NbW3Mo2 [P4/mmm] by r2SCAN+SOC => DOS near E_F (about ±0.2 eV) 0.438 states/eV per atom
Cu3Sn, thin (0001)-oriented layer, about 8 Å thick, with aluminum in place of the outermost tin by AM05 => DOS near E_F (about ±0.2 eV) 0.454 states/eV per atom
TiTaMnIr [F-43m] by GGA-PBEsol => DOS near E_F (about ±0.2 eV) 1.141 states/eV per atom, average Fermi velocity 2.665 10⁵ m/s, G_VRH 54.15 GPa, polycrystalline Young's modulus (Hill) 151.5 GPa, elastic stiffness constant C11 284.7 GPa, elastic stiffness constant C12 231.7 GPa
iron monoaluminide [Imma] by r2SCAN+rVV10 => DOS near E_F (about ±0.2 eV) 0.545 states/eV per atom, average Fermi velocity 4.010 10⁵ m/s, spin polarisation of the electronic states near the Fermi level -51.43 %, maximum atom-resolved spin moment 2.403 μB; vs experiment: FeAl (Pm-3m): ordered moment = 0 μB (for Fe)